Ta5WCr4 (P4/mmm) by r2SCAN -> calculated density 14.24 g cm⁻³, mean nearest-neighbour distance 2.686 angstrom, a-axis length 3.115 angstrom, c-axis lattice parameter 15.59 angstrom, average distance from the Cr site to its 8 nearest neighbors 2.682 angstrom
monoclinic KRuO₃ (P2₁/m, no. 11) by TASK -> calculated band gap 0.00 eV
rhombohedral NiLa₂MnO₆ (R3̄, no. 148) by HSE06 -> heat of formation -2.69 eV per atom
TaB (Fm-3m), on the lattice of TaC by r2SCAN -> bulk modulus B 358 GPa; vs observed: unstrained TaB (Cmcm): bulk modulus = 302 GPa (compression measurement)
monoclinic K₂V₂Al₂O₇ (Cm, no. 8) by r2SCAN -> calculated band gap on the k-point mesh, which may exceed the true gap (0 if below 0.1 eV) 1.19 eV
PdNi2B (Cmcm), +1% biaxial strain in the (001) plane, other dimensions held by WC -> density of electronic states g(E) within roughly 0.2 eV on either side of the Fermi level 0.659 states/eV per atom
rhombohedral Ac₂OH₄ (R3̄m, no. 166) by PBEsol -> average volume per atom 13.5 A^3/atom
orthorhombic RhAgCu₅Al (Pmm2, no. 25) by r2SCAN -> heat of formation -0.02 eV per atom
orthorhombic NbRuIrCu (Pmmm, no. 47), (001) in-plane biaxial strain of +1.2% by revTPSS -> density of electronic states g(E) within roughly 0.2 eV on either side of the Fermi level 0.910 states/eV per atom, mean carrier speed at the Fermi energy 2.933 10⁵ m/s, strain energy 4.429 meV atom⁻¹, mean in-plane stress (negative in compression) 4.333 GPa
cubic CO₂ (Pa3̄, no. 205), under 1 GPa by HSEsol -> calculated band gap 8.60 eV
SnSe, sheet, +3% equibiaxial in-plane strain by PBEsol -> calculated minimum direct energy gap 0.934 eV
triclinic C₆H₅BrN₂ (P1̄, no. 2) by HSE06+D3 -> calculated minimum direct energy gap 3.052 eV
monoclinic Co₃Pd₅ (P2/m, no. 10) by PBEsol (remark: not the ground state) -> density of electronic states g(E) within roughly 0.4 eV on either side of the Fermi level 1.768 states/eV per atom, highest spin moment of any atom 1.946 Bohr magnetons
Mo7Ni (Im-3m) by PBEsol -> density of electronic states g(E) within roughly 0.2 eV on either side of the Fermi level 0.888 states/eV per atom, arithmetic mean of the Voigt and Reuss shear moduli 108.9 GPa, Hill Young's modulus E_H 287.8 GPa, c11 392.1 GPa, c12 208.4 GPa, c44 122.0 GPa
rhombohedral NiSiP₂ (R3m, no. 160) by PET-OMat-S (machine-learned potential) -> average volume per atom 17.0 A^3/atom
tetragonal TiNbCo₄ (P4₁22, no. 91) by optPBE-vdW (remark: doubtful: it includes the strain energy of another functional's geometry) -> heat of formation -0.24 eV per atom